Calculated properties

In the lab, unstrained LiNbO3 (R-3) shows a highest zone-centre phonon of 738 cm⁻¹ (powder, Raman scattering). At the DFT (PBEsol) level, ferroelectric LiNbO₃ [R3c, No. 161] (ε_[0001] = -1.6%, uniaxial) (remark: without LO-TO splitting) shows an ω_max(Γ) of 881 1/cm.

At the SevenNet-0 (machine-learned potential) level, monoclinic Ca₂TeO₅ [C2/c, No. 15] (remark: without LO-TO splitting) shows an ω_max(Γ) of 686 1/cm.